Relaxed structures from a DFT study of interstitial Cl in La2O3 (Ia-3)

They can include metastable forms and reference structures, such as a clean host or a free molecule. Learned potentials proposed many of the starting structures, and made any amorphous part.

A periodic cell (ClLa32O48, charge +2, atomic moments summing to 0.9 μB), relaxed in r2SCAN with forces of up to 0.13 eV/Å left:
81
Lattice="0 0 -11.3787 0 11.3787 0 11.3787 0 0" pbc="T T T"
La 2.833 3.158 -11.368
La 5.72 5.643 -11.352
La 8.535 8.201 -11.369
La 5.701 0.024 -11.329
La 11.323 0.042 -11.346
La 2.812 8.885 -11.268
O 4.086 1.458 -10.197
O 7.258 4.218 -10.218
O 1.575 7.161 -10.231
O 9.761 9.923 -10.208
O 10.191 1.58 -9.92
O 1.144 4.095 -9.933
O 6.855 7.256 -9.917
O 4.5 9.784 -9.896
O 7.127 1.154 -9.796
O 4.222 4.505 -9.787
O 9.911 6.845 -9.799
O 1.443 10.211 -9.789
La 11.343 8.535 -8.858
La 5.65 2.829 -8.85
La 2.499 5.667 -8.56
La 3.147 0.002 -8.515
La 8.202 5.697 -8.545
La 8.821 11.354 -8.531
La 11.373 2.844 -8.225
La 5.679 8.512 -8.218
O 1.423 1.165 -7.288
O 9.899 4.52 -7.28
O 4.201 6.839 -7.285
O 7.114 10.203 -7.277
O 6.834 4.092 -7.156
O 1.146 7.264 -7.179
O 10.169 9.791 -7.159
O 4.503 1.573 -7.142
O 9.767 1.453 -6.86
O 1.558 4.213 -6.876
O 7.261 7.125 -6.866
O 4.072 9.889 -6.843
La 2.833 8.165 -5.807
La 11.302 0.026 -5.724
La 2.814 2.509 -5.707
La 8.508 3.151 -5.677
La 5.696 5.625 -5.728
La 11.323 5.648 -5.744
La 8.488 8.848 -5.707
La 5.662 11.364 -5.688
O 1.451 9.957 -4.656
O 7.252 1.44 -4.53
O 4.077 4.191 -4.523
O 9.767 7.148 -4.534
O 4.623 7.149 -4.278
O 1.136 1.581 -4.225
O 10.186 4.085 -4.244
O 1.398 6.727 -4.218
O 6.815 9.772 -4.212
O 4.188 1.139 -4.092
O 7.136 4.497 -4.119
O 9.867 10.201 -4.106
La 5.683 2.816 -3.176
La 11.245 8.515 -3.21
La 2.461 0.102 -2.856
La 8.835 5.669 -2.858
La 8.184 0.004 -2.838
La 3.184 5.566 -2.835
Cl 2.822 8.523 -2.847
La 11.343 2.856 -2.521
La 5.78 8.533 -2.488
O 9.889 1.173 -1.581
O 1.457 4.53 -1.601
O 7.154 6.847 -1.589
O 6.836 1.584 -1.453
O 4.509 4.087 -1.47
O 10.208 7.277 -1.485
O 4.25 10.319 -1.477
O 1.018 9.897 -1.417
O 1.565 1.477 -1.17
O 9.773 4.232 -1.167
O 7.256 9.902 -1.163
O 4.194 7.093 -1.039
La 8.516 2.519 -0.024
La 11.364 5.686 -0.008

A periodic cell (ClLa32O48, atomic moments summing to 0.9 μB), relaxed in r2SCAN with forces of up to 0.17 eV/Å left:
81
Lattice="0 0 -11.3787 0 11.3787 0 11.3787 0 0" pbc="T T T"
La 2.834 3.165 -11.371
O 4.106 1.45 -10.212
O 7.255 4.235 -10.207
O 1.579 7.083 -10.237
O 9.748 9.912 -10.248
O 1.523 9.95 -10.07
O 10.091 1.712 -9.971
O 1.157 4.084 -9.903
O 6.832 7.268 -9.923
O 4.532 9.805 -9.909
O 7.114 1.148 -9.792
O 4.22 4.522 -9.798
O 9.9 6.827 -9.795
La 5.688 2.853 -8.862
La 11.339 8.475 -8.873
Cl 0.524 0.001 -8.534
La 3.305 0.001 -8.535
La 2.519 5.689 -8.532
La 8.182 5.692 -8.532
La 8.843 11.375 -8.537
La 11.344 2.904 -8.197
La 5.695 8.529 -8.209
O 9.9 4.549 -7.277
O 4.223 6.861 -7.273
O 7.113 10.236 -7.274
O 4.533 1.572 -7.16
O 1.158 7.3 -7.166
O 6.833 4.106 -7.148
O 10.092 9.669 -7.097
O 1.523 1.428 -6.998
O 7.251 7.143 -6.859
O 4.106 9.927 -6.859
O 9.745 1.467 -6.827
O 1.576 4.297 -6.829
La 5.69 0.015 -5.668
La 8.523 3.186 -5.681
La 5.685 5.704 -5.689
La 11.365 5.713 -5.694
La 2.834 8.213 -5.695
La 8.496 8.836 -5.677
La 11.329 0.011 -5.626
La 2.864 2.581 -5.611
O 1.564 9.932 -4.562
O 7.27 1.477 -4.525
O 4.118 4.264 -4.498
O 9.776 7.146 -4.513
O 1.151 1.575 -4.156
O 10.221 4.109 -4.232
O 4.518 7.285 -4.236
O 6.816 9.818 -4.216
O 4.228 1.192 -4.08
O 7.145 4.538 -4.104
O 1.458 6.857 -4.111
O 9.901 10.227 -4.084
La 5.7 2.855 -3.154
La 11.364 8.531 -3.181
La 8.18 0.002 -2.846
La 3.156 5.694 -2.843
La 8.854 5.688 -2.846
La 2.506 11.376 -2.845
La 11.361 2.847 -2.511
La 5.698 8.526 -2.537
O 9.903 1.15 -1.608
O 1.459 4.519 -1.583
O 7.146 6.842 -1.588
O 4.231 10.191 -1.606
O 6.813 1.56 -1.475
O 4.514 4.093 -1.457
O 10.218 7.272 -1.461
O 1.147 9.805 -1.534
O 9.778 4.235 -1.176
O 4.122 7.116 -1.189
O 7.272 9.902 -1.169
O 1.565 1.448 -1.132
La 2.863 8.799 -0.083
La 11.331 11.368 -0.063
La 8.495 2.54 -0.019
La 5.687 5.669 -0.006
La 11.37 5.672 -0.001
La 8.521 8.193 -0.009
La 5.696 11.363 -0.018

A periodic cell (ClLa64O96, charge -1), relaxed in r2SCAN:
161
Lattice="-11.3787 -11.3787 0 -11.3787 0 -11.3787 0 -11.3787 -11.3787" pbc="T T T"
O -12.944 -12.832 -21.593
O -15.908 -15.484 -21.298
O -18.528 -18.207 -21.191
La -14.544 -17.064 -19.94
La -13.901 -11.387 -19.888
La -17.066 -14.229 -19.578
La -11.381 -8.524 -19.565
O -9.86 -10.061 -18.694
O -18.533 -15.906 -18.649
O -9.802 -12.978 -18.609
O -15.651 -12.537 -18.64
O -18.157 -21.166 -18.535
O -15.931 -18.694 -18.519
O -12.696 -13.013 -18.544
O -21.143 -18.491 -18.195
O -15.491 -15.628 -18.24
O -12.926 -9.939 -18.239
La -11.186 -11.577 -17.231
La -14.194 -19.515 -17.06
La -17.071 -17.067 -17.068
La -19.908 -14.551 -17.067
La -17.075 -11.391 -17.057
La -8.464 -8.856 -17.064
La -11.366 -5.694 -17.061
La -14.24 -13.913 -17.046
O -18.633 -18.508 -15.866
O -13.003 -15.643 -15.875
O -15.486 -9.925 -15.902
O -15.274 -21.15 -15.71
O -9.809 -12.949 -15.725
O -12.572 -18.681 -15.559
O -18.222 -15.47 -15.598
O -15.926 -12.957 -15.581
O -10.103 -9.853 -15.635
O -12.524 -7.292 -15.61
O -15.609 -18.166 -15.475
O -10.008 -15.986 -15.459
O -21.287 -15.91 -15.48
O -12.837 -12.585 -15.488
O -6.965 -10.145 -15.494
La -17.027 -19.848 -14.46
La -11.421 -14.219 -14.49
La -8.785 -11.41 -14.27
La -19.585 -17.06 -14.216
La -13.908 -17.066 -14.18
La -14.532 -11.394 -14.237
La -13.893 -5.699 -14.226
La -3.12 -11.386 -14.128
La -5.691 -14.195 -13.966
La -11.374 -19.907 -13.87
La -17.059 -14.222 -13.876
La -11.34 -8.574 -13.942
O -7.119 -12.548 -12.953
O -12.818 -10.227 -12.981
O -9.908 -6.876 -12.98
O -12.833 -21.555 -12.939
O -9.917 -18.22 -12.94
O -15.611 -15.914 -12.921
O -21.591 -12.977 -12.891
O -18.521 -12.54 -12.944
O -12.563 -15.488 -12.789
O -10.197 -12.969 -12.802
O -15.906 -9.806 -12.837
O -4.525 -9.787 -12.767
O -6.846 -7.251 -12.803
O -12.527 -4.113 -12.848
O -7.255 -15.587 -12.552
O -9.753 -9.939 -12.576
O -12.946 -7.17 -12.561
O -12.96 -18.524 -12.5
O -18.636 -15.607 -12.536
O -4.1 -12.85 -12.51
O -15.473 -12.846 -12.517
La -8.532 -19.585 -11.376
La -11.372 -17.074 -11.355
La -14.218 -14.553 -11.357
La -19.915 -13.892 -11.389
La -8.514 -13.899 -11.377
La -11.337 -11.382 -11.403
La -5.677 -11.392 -11.356
La -14.21 -8.866 -11.403
La -8.54 -8.226 -11.389
La -11.388 -5.681 -11.37
La -14.192 -3.179 -11.356
La -17.082 -11.378 -11.347
La -2.836 -8.851 -11.33
La -5.708 -5.686 -11.346
O -9.786 -15.602 -10.214
O -12.929 -12.853 -10.24
O -18.668 -9.918 -10.239
O -7.284 -9.928 -10.212
O -15.477 -7.151 -10.249
O -4.11 -7.142 -10.195
O -9.765 -4.228 -10.219
O -9.871 -1.065 -10.005
O -10.212 -18.643 -9.906
O -15.898 -15.49 -9.882
O -6.849 -12.967 -9.899
O -12.522 -9.802 -9.935
O -1.153 -9.791 -9.905
O -10.228 -7.312 -9.928
O -12.839 -15.913 -9.761
O -18.238 -12.989 -9.819
O -9.905 -12.537 -9.789
O -15.594 -10.222 -9.801
O -4.236 -10.212 -9.761
O -7.157 -6.873 -9.79
O -12.864 -4.581 -9.826
La -11.36 -14.225 -8.857
La -17.084 -8.533 -8.904
La -5.697 -8.544 -8.846
La -11.246 -2.734 -8.755
La -13.861 -11.39 -8.582
La -8.898 -5.741 -8.55
La -8.854 -17.069 -8.529
La -19.749 -11.443 -8.503
La -8.207 -11.391 -8.526
La -3.159 -5.717 -8.502
La -11.384 -8.562 -8.214
La -5.618 -2.906 -8.23
O -15.56 -12.521 -7.31
O -9.941 -10.248 -7.276
O -12.859 -6.894 -7.287
O -7.206 -4.488 -7.311
O -1.467 -6.842 -7.247
O -10.404 -4.39 -7.208
O -10.216 -15.479 -7.149
O -12.533 -12.971 -7.147
O -6.86 -9.803 -7.146
O -4.528 -7.286 -7.141
O -7.283 -12.847 -6.841
O -13.033 -9.933 -6.845
O -9.809 -7.231 -6.843
O -4.112 -4.226 -6.84
Cl -7.082 -1.409 -6.194
La -14.218 -13.879 -5.674
La -11.394 -11.378 -5.676
La -16.628 -10.97 -5.719
La -8.543 -8.883 -5.682
La -2.828 -8.241 -5.685
La -11.444 -5.788 -5.66
La -5.729 -5.676 -5.675
La -8.887 -3.315 -5.747
O -9.794 -12.836 -4.548
O -7.285 -7.165 -4.536
O -1.594 -4.228 -4.533
O -10.236 -9.796 -4.222
O -6.863 -4.162 -4.204
O -4.44 -1.439 -4.235
O -12.822 -12.541 -4.085
O -7.155 -10.224 -4.092
O -4.232 -6.856 -4.107
La -11.371 -14.232 -3.18
La -5.687 -8.54 -3.173
La -8.865 -11.382 -2.843
La -8.197 -5.683 -2.843
O -4.223 -4.508 -1.62
O -6.844 -7.268 -1.471
O -9.787 -9.904 -1.185
La -11.397 -11.381 -0.028
La -5.676 -5.669 -0.031

A periodic cell (ClLa64O96, charge +1), relaxed in r2SCAN:
161
Lattice="-11.3787 -11.3787 0 -11.3787 0 -11.3787 0 -11.3787 -11.3787" pbc="T T T"
O -12.982 -12.837 -21.581
O -15.913 -15.482 -21.3
O -18.533 -18.222 -21.179
La -14.561 -17.063 -19.906
La -13.93 -11.379 -19.912
Cl -10.371 -11.374 -19.912
La -17.086 -14.222 -19.592
La -11.468 -8.447 -19.627
O -18.541 -15.913 -18.652
O -15.637 -12.538 -18.654
O -18.155 -21.156 -18.515
O -15.903 -18.639 -18.536
O -12.63 -13.028 -18.48
O -10.015 -10.086 -18.539
O -21.192 -18.536 -18.227
O -15.507 -15.614 -18.23
O -12.984 -9.918 -18.243
La -14.227 -19.579 -17.07
La -17.079 -17.069 -17.074
La -19.916 -14.549 -17.07
La -14.271 -13.925 -17.053
La -11.375 -5.685 -17.054
La -11.471 -11.405 -16.992
La -5.636 -11.387 -16.996
La -8.528 -8.839 -17.031
O -15.47 -21.293 -15.886
O -18.681 -18.539 -15.914
O -12.969 -15.615 -15.901
O -9.826 -12.836 -15.936
O -15.493 -9.909 -15.918
O -12.549 -18.653 -15.605
O -18.227 -15.491 -15.606
O -15.936 -12.949 -15.599
O -10.227 -9.798 -15.605
O -12.545 -7.275 -15.607
O -15.62 -18.227 -15.486
O -21.294 -15.911 -15.48
O -9.913 -15.904 -15.488
O -12.86 -12.543 -15.457
O -7.158 -10.206 -15.485
La -11.384 -14.238 -14.551
La -17.07 -19.905 -14.544
La -19.591 -17.066 -14.225
La -13.911 -17.065 -14.224
La -14.559 -11.366 -14.236
La -8.875 -11.384 -14.229
La -3.178 -11.389 -14.213
La -13.892 -5.687 -14.223
La -11.384 -19.892 -13.899
La -17.068 -14.228 -13.907
La -5.699 -14.228 -13.893
La -11.378 -8.529 -13.898
O -12.86 -21.588 -12.992
O -9.911 -18.229 -12.961
O -15.62 -15.909 -12.961
O -18.532 -12.549 -12.965
O -7.161 -12.54 -12.977
O -12.842 -10.21 -12.976
O -9.917 -6.845 -12.97
O -10.223 -12.968 -12.853
O -15.894 -9.782 -12.858
O -4.557 -9.806 -12.852
O -12.545 -15.48 -12.842
O -21.603 -12.957 -12.842
O -6.85 -7.264 -12.844
O -12.542 -4.101 -12.838
O -15.467 -12.842 -12.563
O -12.971 -18.517 -12.547
O -18.678 -15.594 -12.537
O -7.277 -15.606 -12.542
O -4.109 -12.846 -12.529
O -9.798 -9.922 -12.547
O -12.961 -7.152 -12.541
La -11.472 -22.728 -11.457
La -17.009 -11.371 -11.452
La -8.541 -19.588 -11.377
La -11.38 -17.059 -11.388
La -5.698 -17.058 -11.39
La -14.226 -14.556 -11.38
La -19.904 -13.917 -11.416
La -8.542 -13.896 -11.382
La -11.388 -11.387 -11.389
La -5.707 -11.38 -11.377
La -14.206 -8.861 -11.386
La -2.893 -8.833 -11.395
La -8.541 -8.21 -11.384
La -11.376 -5.694 -11.39
La -5.704 -5.688 -11.374
La -14.235 -3.175 -11.384
O -18.569 -9.899 -10.257
O -9.796 -15.607 -10.216
O -12.974 -12.848 -10.219
O -7.293 -9.915 -10.219
O -15.473 -7.143 -10.226
O -4.133 -7.147 -10.219
O -9.812 -4.221 -10.221
O -1.253 -9.729 -9.967
O -10.233 -18.646 -9.918
O -15.903 -15.498 -9.911
O -18.153 -12.978 -9.932
O -6.866 -12.965 -9.92
O -12.539 -9.797 -9.923
O -10.226 -7.274 -9.921
O -10.01 -1.288 -9.91
O -12.846 -15.921 -9.801
O -9.93 -12.543 -9.803
O -15.607 -10.221 -9.802
O -4.259 -10.22 -9.791
O -7.166 -6.847 -9.799
O -12.853 -4.546 -9.79
La -11.385 -14.229 -8.864
La -17.016 -8.474 -8.891
La -5.71 -8.537 -8.857
La -11.463 -2.928 -8.821
La -8.867 -17.07 -8.529
La -19.124 -11.378 -8.536
La -13.899 -11.379 -8.536
La -8.226 -11.379 -8.537
La -8.869 -5.69 -8.543
La -3.184 -5.698 -8.544
La -11.39 -8.531 -8.208
La -5.635 -2.903 -8.178
O -15.606 -12.535 -7.265
O -9.932 -10.216 -7.273
O -12.846 -6.837 -7.269
O -1.477 -6.83 -7.275
O -7.152 -4.536 -7.272
O -10.224 -15.486 -7.151
O -12.538 -12.961 -7.15
O -6.87 -9.791 -7.151
O -10.232 -4.116 -7.154
O -4.537 -7.277 -7.148
O -7.291 -12.843 -6.856
O -12.975 -9.912 -6.851
O -9.8 -7.152 -6.857
O -4.092 -4.237 -6.845
O -7.192 -1.48 -6.814
La -14.204 -13.896 -5.686
La -11.384 -11.373 -5.686
La -5.712 -11.375 -5.694
La -8.548 -8.86 -5.691
La -2.861 -8.203 -5.682
La -11.382 -5.7 -5.681
La -5.697 -5.698 -5.679
La -8.543 -3.173 -5.698
O -9.794 -12.836 -4.524
O -7.28 -7.149 -4.531
O -1.58 -4.223 -4.527
O -10.227 -9.79 -4.218
O -6.862 -4.096 -4.234
O -4.513 -1.595 -4.213
O -12.84 -12.544 -4.095
O -7.166 -10.213 -4.097
O -4.232 -6.849 -4.101
La -11.374 -14.226 -3.17
La -5.704 -8.528 -3.177
La -8.873 -11.372 -2.841
La -8.207 -5.688 -2.849
O -4.231 -4.529 -1.587
O -6.862 -7.278 -1.461
O -9.827 -9.919 -1.137

A periodic cell (ClLa64O96, atomic moments summing to 0.9 μB), relaxed in r2SCAN:
161
Lattice="-11.3787 -11.3787 0 -11.3787 0 -11.3787 0 -11.3787 -11.3787" pbc="T T T"
O -12.965 -12.849 -21.594
O -15.91 -15.485 -21.304
O -18.525 -18.199 -21.192
La -14.556 -17.066 -19.934
La -13.916 -11.389 -19.897
La -17.077 -14.229 -19.585
La -11.389 -8.503 -19.573
O -9.761 -12.929 -18.707
O -9.86 -10.043 -18.704
O -18.161 -21.143 -18.551
O -18.539 -15.902 -18.642
O -12.684 -13.017 -18.555
O -15.654 -12.539 -18.64
O -15.928 -18.679 -18.525
O -21.154 -18.481 -18.194
O -15.495 -15.623 -18.244
O -12.931 -9.942 -18.232
La -11.254 -11.514 -17.228
La -14.202 -19.522 -17.062
La -17.077 -17.06 -17.064
La -19.92 -14.543 -17.062
La -14.254 -13.914 -17.052
La -17.087 -11.392 -17.058
La -8.476 -8.838 -17.067
O -18.643 -18.502 -15.864
O -13.007 -15.643 -15.884
O -9.822 -12.967 -15.862
O -15.491 -9.926 -15.905
O -15.288 -21.16 -15.72
O -10.136 -9.863 -15.658
O -12.578 -18.689 -15.56
O -18.234 -15.467 -15.591
O -15.929 -12.96 -15.58
O -12.53 -7.289 -15.616
O -15.614 -18.172 -15.478
O -10.002 -16.008 -15.451
O -21.297 -15.904 -15.473
O -12.834 -12.557 -15.514
O -6.988 -10.144 -15.499
La -17.035 -19.846 -14.463
La -11.43 -14.223 -14.529
La -8.795 -11.418 -14.307
La -13.915 -17.068 -14.181
La -19.593 -17.05 -14.21
La -14.538 -11.392 -14.239
La -13.896 -5.7 -14.231
La -3.125 -11.385 -14.129
La -5.703 -14.192 -13.973
La -11.384 -19.915 -13.862
La -17.073 -14.221 -13.871
La -11.345 -8.57 -13.949
O -7.132 -12.545 -12.977
O -12.819 -10.223 -12.991
O -9.914 -6.876 -12.979
O -12.831 -21.58 -12.915
O -9.92 -18.231 -12.941
O -15.621 -15.913 -12.924
O -10.197 -12.967 -12.866
O -18.532 -12.542 -12.918
O -12.562 -15.478 -12.81
O -21.594 -12.977 -12.828
O -15.905 -9.809 -12.843
O -4.527 -9.786 -12.774
O -6.855 -7.248 -12.806
O -12.538 -4.119 -12.845
O -7.258 -15.59 -12.563
O -9.746 -9.95 -12.608
O -12.947 -7.172 -12.566
O -12.965 -18.526 -12.503
O -18.658 -15.595 -12.509
O -4.119 -12.855 -12.525
O -15.478 -12.845 -12.521
La -8.538 -19.57 -11.376
La -11.377 -17.065 -11.363
La -14.22 -14.552 -11.364
La -8.524 -13.895 -11.397
La -17.062 -11.377 -11.36
La -11.342 -11.388 -11.423
La -5.693 -11.387 -11.366
La -0.026 -11.375 -11.369
La -14.206 -8.869 -11.408
La -8.543 -8.236 -11.396
La -11.391 -5.696 -11.388
La -14.216 -3.179 -11.377
La -19.914 -13.895 -11.349
La -2.847 -8.849 -11.331
La -5.713 -5.688 -11.346
O -15.47 -7.144 -10.253
O -9.789 -15.597 -10.223
O -12.934 -12.852 -10.246
O -18.659 -9.902 -10.248
O -7.291 -9.929 -10.214
O -4.117 -7.14 -10.193
O -9.793 -4.234 -10.214
O -10.217 -18.636 -9.908
O -15.911 -15.477 -9.882
O -6.859 -12.972 -9.912
O -12.519 -9.812 -9.945
O -1.167 -9.793 -9.897
O -10.234 -7.315 -9.934
O -9.924 -1.095 -9.854
O -12.844 -15.911 -9.771
O -18.244 -12.952 -9.806
O -9.912 -12.536 -9.816
O -15.59 -10.217 -9.804
O -4.246 -10.215 -9.768
O -7.168 -6.873 -9.793
O -12.855 -4.56 -9.809
La -11.363 -14.221 -8.865
La -17.06 -8.509 -8.911
La -5.708 -8.545 -8.849
La -11.353 -2.837 -8.787
La -13.863 -11.391 -8.58
La -8.905 -5.754 -8.559
La -8.857 -17.058 -8.528
La -8.218 -11.395 -8.532
La -19.662 -11.315 -8.548
La -3.165 -5.708 -8.507
La -11.388 -8.573 -8.219
La -5.625 -2.899 -8.223
O -15.581 -12.522 -7.306
O -9.946 -10.253 -7.269
O -12.862 -6.894 -7.29
O -7.208 -4.498 -7.304
O -10.219 -15.47 -7.151
O -1.477 -6.836 -7.249
O -10.394 -4.369 -7.187
O -12.54 -12.971 -7.148
O -6.869 -9.805 -7.146
O -4.536 -7.283 -7.143
O -7.29 -12.847 -6.846
O -13.029 -9.935 -6.847
O -9.813 -7.227 -6.847
O -4.12 -4.223 -6.836
Cl -7.181 -1.361 -6.24
La -11.377 -17.056 -5.683
La -14.218 -13.878 -5.673
La -11.396 -11.382 -5.67
La -16.649 -10.992 -5.708
La -8.549 -8.889 -5.677
La -2.837 -8.234 -5.688
La -11.457 -5.799 -5.664
La -5.716 -5.7 -5.681
La -8.814 -3.426 -5.701
O -9.799 -12.835 -4.516
O -7.285 -7.169 -4.536
O -1.598 -4.219 -4.525
O -10.24 -9.8 -4.207
O -6.905 -4.159 -4.232
O -4.464 -1.442 -4.243
O -12.829 -12.543 -4.078
O -7.163 -10.232 -4.082
O -4.236 -6.857 -4.113
La -11.373 -14.229 -3.162
La -5.691 -8.547 -3.176
La -8.871 -11.381 -2.819
La -8.197 -5.711 -2.826
O -4.235 -4.504 -1.634
O -6.847 -7.272 -1.47
O -9.8 -9.912 -1.149
La -5.678 -5.665 -0.033

A periodic cell (ClLa64O96, charge +2, atomic moments summing to 0.9 μB), relaxed in r2SCAN with forces of up to 0.15 eV/Å left:
161
Lattice="-11.3787 -11.3787 0 -11.3787 0 -11.3787 0 -11.3787 -11.3787" pbc="T T T"
La -17.082 -17.067 -22.738
O -12.97 -12.845 -21.582
O -15.922 -15.493 -21.278
O -18.549 -18.24 -21.163
La -14.567 -17.071 -19.897
La -13.926 -11.38 -19.942
La -17.087 -14.238 -19.568
La -11.404 -8.497 -19.628
O -15.622 -12.549 -18.66
O -18.541 -15.924 -18.638
O -10.008 -10.175 -18.638
O -18.28 -21.214 -18.5
O -15.93 -18.667 -18.511
O -12.577 -12.888 -18.5
O -13.045 -9.868 -18.278
O -21.173 -18.542 -18.219
O -15.488 -15.617 -18.202
La -14.228 -19.585 -17.066
La -17.085 -17.073 -17.057
La -19.925 -14.554 -17.06
La -14.244 -13.893 -17.067
La -11.599 -11.198 -17.07
La -8.572 -8.864 -17.062
La -11.383 -5.693 -17.05
O -9.925 -12.969 -16.689
Cl -8.608 -11.915 -16.357
O -15.507 -21.306 -15.922
O -18.665 -18.574 -15.904
O -12.938 -15.586 -15.899
O -15.476 -9.925 -15.899
O -12.552 -18.646 -15.601
O -18.244 -15.499 -15.596
O -15.914 -12.971 -15.603
O -12.547 -7.286 -15.585
O -15.612 -18.24 -15.454
O -21.305 -15.914 -15.476
O -9.885 -15.867 -15.485
O -12.821 -12.529 -15.458
O -7.165 -10.293 -15.461
O -10.24 -9.788 -15.445
La -17.053 -19.905 -14.552
La -11.398 -14.234 -14.564
La -19.604 -17.075 -14.224
La -13.896 -17.065 -14.231
La -14.588 -11.385 -14.199
La -3.172 -11.387 -14.214
La -13.92 -5.671 -14.205
La -11.379 -19.916 -13.899
La -17.088 -14.227 -13.893
La -5.689 -14.219 -13.886
La -11.454 -8.483 -13.818
La -8.736 -11.095 -13.734
O -12.853 -21.588 -12.973
O -9.915 -18.228 -12.97
O -15.598 -15.909 -12.965
O -10.141 -12.84 -12.977
O -12.496 -15.417 -12.879
O -18.543 -12.549 -12.948
O -7.121 -12.504 -12.876
O -12.897 -10.213 -12.935
O -6.859 -7.296 -12.851
O -9.939 -6.818 -12.931
O -21.606 -12.969 -12.835
O -15.948 -9.813 -12.821
O -4.543 -9.803 -12.843
O -12.561 -4.103 -12.824
O -12.969 -18.503 -12.545
O -18.661 -15.621 -12.533
O -7.282 -15.593 -12.54
O -4.091 -12.85 -12.538
O -15.504 -12.85 -12.517
O -13.007 -7.139 -12.51
O -9.927 -9.803 -12.311
La -8.547 -19.592 -11.379
La -17.068 -17.086 -11.41
La -11.367 -17.063 -11.392
La -14.226 -14.553 -11.395
La -19.931 -13.904 -11.373
La -8.537 -13.912 -11.361
La -17.097 -11.391 -11.355
La -0.017 -11.383 -11.388
La -2.846 -8.846 -11.397
La -14.231 -3.177 -11.354
La -11.486 -11.396 -11.343
La -5.627 -11.404 -11.313
La -14.281 -8.868 -11.349
La -8.547 -8.127 -11.312
La -11.408 -5.654 -11.348
O -7.28 -9.929 -10.272
O -9.797 -15.602 -10.221
O -13.007 -12.859 -10.198
O -18.706 -9.936 -10.181
O -15.518 -7.158 -10.195
O -4.112 -7.147 -10.23
O -9.822 -4.213 -10.204
O -10.231 -18.636 -9.93
O -15.919 -15.482 -9.932
O -18.255 -12.966 -9.888
O -6.875 -12.992 -9.902
O -12.584 -9.816 -9.901
O -1.175 -9.785 -9.938
O -10.252 -7.248 -9.884
O -12.848 -15.917 -9.822
O -9.95 -12.557 -9.833
O -15.644 -10.222 -9.762
O -4.227 -10.194 -9.787
O -7.151 -6.842 -9.8
O -9.934 -1.153 -9.787
O -12.851 -4.504 -9.749
La -11.391 -14.241 -8.851
La -5.697 -8.534 -8.866
La -17.1 -8.537 -8.836
La -11.382 -2.819 -8.811
La -8.226 -11.383 -8.551
La -8.897 -5.723 -8.558
La -8.869 -17.067 -8.527
La -19.645 -11.371 -8.538
La -13.915 -11.385 -8.51
La -3.151 -5.716 -8.547
La -5.639 -2.893 -8.252
La -11.4 -8.553 -8.198
O -15.611 -12.566 -7.271
O -9.932 -10.233 -7.286
O -12.856 -6.86 -7.257
O -1.465 -6.834 -7.265
O -7.107 -4.619 -7.312
O -6.862 -9.802 -7.176
O -4.516 -7.297 -7.159
O -10.213 -4.186 -7.171
O -10.232 -15.493 -7.148
O -12.549 -12.976 -7.145
O -7.207 -1.61 -6.952
O -7.295 -12.841 -6.852
O -4.082 -4.25 -6.877
O -12.983 -9.923 -6.835
O -9.813 -7.171 -6.839
La -8.427 -3.451 -5.769
La -14.211 -13.921 -5.68
La -16.983 -11.382 -5.709
La -11.383 -11.39 -5.682
La -5.703 -11.382 -5.701
La -8.542 -8.876 -5.694
La -2.866 -8.188 -5.672
La -11.395 -5.719 -5.69
La -5.634 -5.746 -5.682
O -9.807 -12.849 -4.519
O -7.274 -7.162 -4.535
O -1.598 -4.24 -4.514
O -10.227 -9.799 -4.227
O -6.782 -4.169 -4.219
O -4.537 -1.585 -4.234
O -12.852 -12.551 -4.1
O -7.157 -10.229 -4.111
O -4.229 -6.868 -4.088
La -11.384 -14.226 -3.161
La -5.708 -8.556 -3.162
La -8.87 -11.385 -2.842
La -8.185 -5.715 -2.824
O -4.247 -4.52 -1.577
O -6.856 -7.279 -1.454
O -9.806 -9.918 -1.16

A periodic cell (ClLa32O48, charge +1), relaxed in r2SCAN with forces of up to 0.20 eV/Å left:
81
Lattice="0 0 -11.3787 0 11.3787 0 11.3787 0 0" pbc="T T T"
La 11.337 0.03 -11.374
O 7.194 4.159 -10.36
O 4.046 1.474 -10.258
O 1.543 7.182 -10.249
O 9.752 9.925 -10.22
O 6.807 7.241 -9.966
O 4.444 9.851 -9.991
O 10.171 1.6 -9.928
O 1.108 4.125 -9.943
O 9.892 6.83 -9.851
O 7.104 1.139 -9.828
O 4.173 4.539 -9.813
O 1.406 10.23 -9.803
La 5.623 2.826 -8.914
La 11.331 8.545 -8.884
La 8.293 5.46 -8.824
La 8.819 0.019 -8.551
La 3.095 0.051 -8.575
La 2.461 5.708 -8.579
La 5.505 8.644 -8.362
La 11.359 2.836 -8.24
O 9.907 4.479 -7.374
O 1.429 1.172 -7.288
O 4.173 6.884 -7.328
O 7.124 10.198 -7.281
O 4.482 1.608 -7.181
O 6.82 4.079 -7.233
O 1.103 7.286 -7.163
O 10.227 9.849 -7.144
O 1.564 4.248 -6.863
Cl 7.268 7.126 -6.932
O 4.046 9.945 -6.932
O 9.757 1.467 -6.849
La 5.655 0.02 -5.729
La 0.011 0.054 -5.694
La 2.785 2.494 -5.709
La 8.488 3.21 -5.72
La 5.424 5.469 -5.69
La 11.364 5.678 -5.737
La 2.817 8.21 -5.713
La 8.632 9.1 -5.597
O 9.061 6.701 -5.251
O 7.243 1.466 -4.561
O 3.968 4.172 -4.49
O 1.608 9.95 -4.511
O 4.512 7.202 -4.283
O 10.018 7.277 -4.315
O 1.134 1.614 -4.234
O 10.186 4.125 -4.243
O 6.849 9.837 -4.234
O 4.201 1.154 -4.141
O 7.021 4.494 -4.127
O 1.481 6.893 -4.118
O 9.963 10.295 -4.051
La 5.64 2.82 -3.162
La 0.106 8.612 -3.089
La 8.784 5.683 -2.858
La 8.168 0.033 -2.839
La 2.515 0.053 -2.847
La 3.102 5.703 -2.83
La 5.654 8.528 -2.573
La 11.33 2.862 -2.539
O 9.885 1.17 -1.597
O 1.404 4.536 -1.615
O 7.111 6.86 -1.626
O 4.202 10.218 -1.633
O 6.813 1.575 -1.495
O 4.471 4.102 -1.476
O 10.189 7.309 -1.462
O 1.159 9.851 -1.447
O 1.533 1.485 -1.168
O 9.719 4.247 -1.184
O 4.053 7.181 -1.191
O 7.219 9.921 -1.187
La 5.641 0.019 -0.057
La 8.504 2.474 -0.055
La 11.355 5.717 -0.062
La 2.788 3.191 -0.019
La 5.613 5.705 -0.038
La 8.486 8.226 -0.025
La 2.797 8.881 -0.033
